DFT results

We ran r2SCAN on Nb1 Ni2 Ti1 (space group Pm) and found that its highest magnetic moment on any atom is 0.25 μB, its μ_0M_s is 0.00 T and its abs(P(E_F)) is 0.00 %.

When Ca1 O4 Ti2 (space group I4₁22) is calculated with r2SCAN (remark: the magnetic order is undecided), the highest magnetic moment on any atom is 0.59 μB and the μ_0M_s is 0.00 T.

When F2 Li2 O4 P1 V1 (space group P2₁/m) is calculated with r2SCAN+U (remark: the magnetic order is undecided), the highest magnetic moment on any atom is 1.53 μB, the μ_0M_s is 0.19 T and the energy advantage of parallel spin alignment over the best alternative arrangement is 0.0 meV per magnetic atom.

We ran r2SCAN+rVV10 on As2 Se3 V3 (space group P-1) and found that its highest magnetic moment on any atom is 1.70 μB, its μ_0M_s is 0.00 T, its abs(P(E_F)) is 0.00 % and its energy advantage of parallel spin alignment over the best alternative arrangement is -18 meV per magnetic atom.

When Cr1 O2 Pt1 (space group R-3m) is calculated with r2SCAN+U, the highest magnetic moment on any atom is 2.40 μB, the μ_0M_s is 0.00 T, the abs(P(E_F)) is 0.00 % and the energy advantage of parallel spin alignment over the best alternative arrangement is -27.5 meV per magnetic atom.

We ran HSE06 on Al1 Cr6 Lu2 N9 (space group R-3) and found that its highest magnetic moment on any atom is 2.47 μB, its μ_0M_s is 0.00 T and its energy advantage of parallel spin alignment over the best alternative arrangement is -153 meV per magnetic atom.

We ran PBE0 on Fe1 Nb1 Ni2 O6 (space group R3) and found that its highest magnetic moment on any atom is 4.00 μB, its μ_0M_s is 0.56 T and its energy advantage of parallel spin alignment over the best alternative arrangement is -34 meV per magnetic atom.

When F3 Rb1 V1 (space group P6₃cm) is calculated with r2SCAN+U, the highest magnetic moment on any atom is 2.21 μB, the μ_0M_s is 0.00 T and the energy advantage of parallel spin alignment over the best alternative arrangement is -103.6 meV per magnetic atom.

When C1 Pt3 (space group P-3) is calculated with r2SCAN (remark: the magnetic order is undecided), the highest magnetic moment on any atom is 0.34 μB, the μ_0M_s is 0.14 T, the abs(P(E_F)) is 14 % and the energy advantage of parallel spin alignment over the best alternative arrangement is 0.0 meV per magnetic atom.

When F2 Mn1 (space group P-31m) is calculated with r2SCAN+U, the highest magnetic moment on any atom is 4.30 μB, the μ_0M_s is 0.50 T and the energy advantage of parallel spin alignment over the best alternative arrangement is -20.5 meV per magnetic atom. Experiment gives F2 Mn1 (rutile, P42/mnm) an ordered moment of 5 μB (for Mn).

We ran r2SCAN on LiCuMn3Se4 (space group P-43m) and found that its highest magnetic moment on any atom is 4.25 μB, its μ_0M_s is 0.00 T and its energy advantage of parallel spin alignment over the best alternative arrangement is -110 meV per magnetic atom.

We ran r2SCAN on As1 Mn1 Ru1 (space group P4/nmm) and found that its highest magnetic moment on any atom is 3.95 μB, its μ_0M_s is 0.00 T, its abs(P(E_F)) is 0.00 % and its energy advantage of parallel spin alignment over the best alternative arrangement is -46.5 meV per magnetic atom. When As1 Mn1 Ru1 (P-62m) is measured, the saturation moment per atom is 1.32 μB (powder, saturation magnetization).

We ran r2SCAN on Ru3 Sr5 (space group R-3m) and found that its highest magnetic moment on any atom is 0.14 μB and its μ_0M_s is 0.03 T.

When Ge1 Sc2 Y1 (space group P2₁/c) is calculated with r2SCAN (remark: the magnetic order is undecided), the highest magnetic moment on any atom is 0.36 μB, the μ_0M_s is 0.16 T, the abs(P(E_F)) is 35 % and the energy advantage of parallel spin alignment over the best alternative arrangement is 1 meV per magnetic atom.

We ran r2SCAN on Al6 Fe2 Li1 Pd3 (space group P4mm) and found that its highest magnetic moment on any atom is 1.46 μB, its μ_0M_s is 0.00 T, its abs(P(E_F)) is 0.00 % and its energy advantage of parallel spin alignment over the best alternative arrangement is -190 meV per magnetic atom.

When F6 Mn6 O6 Te1 (space group R-3) is calculated with r2SCAN, the highest magnetic moment on any atom is 4.16 μB, the μ_0M_s is 0.00 T and the energy advantage of parallel spin alignment over the best alternative arrangement is -22 meV per magnetic atom.

When As1 Mn3 Si2 Ti3 (space group P-62m) is calculated with r2SCAN, the highest magnetic moment on any atom is 3.28 μB, the μ_0M_s is 0.72 T, the abs(P(E_F)) is 45 % and the energy advantage of parallel spin alignment over the best alternative arrangement is 73 meV per magnetic atom.

We ran r2SCAN+U on spinel Fe₂GeO₄ and found that its highest magnetic moment on any atom is 3.48 μB, its μ_0M_s is 0.00 T and its energy advantage of parallel spin alignment over the best alternative arrangement is -3 meV per magnetic atom. Experiment gives Fe2GeO4 (Fd-3m) an ordered moment of 4.05 μB (for Fe, 1.8 K, neutron powder diffraction).

When Fe10 Ge2 Y1 (space group Immm) is calculated with r2SCAN, the highest magnetic moment on any atom is 2.91 μB, the μ_0M_s is 1.67 T, the abs(P(E_F)) is 38 % and the energy advantage of parallel spin alignment over the best alternative arrangement is 184 meV per magnetic atom.

We ran r2SCAN on Co2 Pd1 Pt1 (space group P-6m2) and found that its highest magnetic moment on any atom is 2.16 μB, its μ_0M_s is 1.02 T, its abs(P(E_F)) is 68 % and its energy advantage of parallel spin alignment over the best alternative arrangement is 148 meV per magnetic atom.

We ran HSE06 on Fe8 O18 Ti3 (space group C2/m) and found that its highest magnetic moment on any atom is 3.97 μB, its μ_0M_s is 0.00 T and its energy advantage of parallel spin alignment over the best alternative arrangement is -208 meV per magnetic atom.

We ran r2SCAN+U on Cu1 Mn2 O4 (space group P2₁/c) (remark: the magnetic order is undecided) and found that its highest magnetic moment on any atom is 3.35 μB, its μ_0M_s is 0.00 T and its energy advantage of parallel spin alignment over the best alternative arrangement is -69 meV per magnetic atom.

When Fe1 O3 Rh1 (space group P6₃/mmc) is calculated with HSE06, the highest magnetic moment on any atom is 3.75 μB, the μ_0M_s is 0.00 T and the energy advantage of parallel spin alignment over the best alternative arrangement is -274 meV per magnetic atom.

We ran r2SCAN on VCr3Al2 (space group P4mm) and found that its highest magnetic moment on any atom is 2.47 μB, its μ_0M_s is 0.06 T and its abs(P(E_F)) is 33 %.

When Cr1 Ho2 O2 S4 (space group P2₁/c) is calculated with r2SCAN+rVV10 (remark: 4f moments left out; the magnetic order is undecided), the highest magnetic moment on any atom is 2.56 μB, the μ_0M_s is 0.20 T, the abs(P(E_F)) is 49 % and the energy advantage of parallel spin alignment over the best alternative arrangement is 0.0 meV per magnetic atom.

We ran r2SCAN on VSn (space group P-1) and found that its highest magnetic moment on any atom is 1.07 μB, its μ_0M_s is 0.00 T and its abs(P(E_F)) is 0.00 %.

When Cu3 Ga1 Ge1 Mn3 (space group Amm2) is calculated with r2SCAN, the highest magnetic moment on any atom is 3.64 μB, the μ_0M_s is 0.00 T, the abs(P(E_F)) is 0.00 % and the energy advantage of parallel spin alignment over the best alternative arrangement is -66 meV per magnetic atom.

When ordered Zr₀.₅Ti₀.₅F₃ (space group Fm-3m) is calculated with r2SCAN+U, the highest magnetic moment on any atom is 1.38 μB, the μ_0M_s is 0.00 T and the energy advantage of parallel spin alignment over the best alternative arrangement is -3 meV per magnetic atom.

We ran r2SCAN+U on Cr1 Mo1 O4 (space group I4₁md) and found that its highest magnetic moment on any atom is 2.41 μB, its μ_0M_s is 0.73 T and its energy advantage of parallel spin alignment over the best alternative arrangement is 18.2 meV per magnetic atom.

When Ni3 Pt4 (space group R3) is calculated with r2SCAN, the highest magnetic moment on any atom is 1.01 μB, the μ_0M_s is 0.51 T, the abs(P(E_F)) is 63 % and the energy advantage of parallel spin alignment over the best alternative arrangement is 82 meV per magnetic atom.

When Co1 Ru2 Ta1 (space group P4/mmm) is calculated with r2SCAN, the highest magnetic moment on any atom is 2.22 μB, the μ_0M_s is 0.63 T, the abs(P(E_F)) is 56 % and the energy advantage of parallel spin alignment over the best alternative arrangement is 5 meV per magnetic atom.

When LaCeAl2O6 (space group I-42m) is calculated with r2SCAN (remark: the magnetic order is undecided), the highest magnetic moment on any atom is 0.95 μB, the μ_0M_s is 0.11 T and the energy advantage of parallel spin alignment over the best alternative arrangement is 0.0 meV per magnetic atom.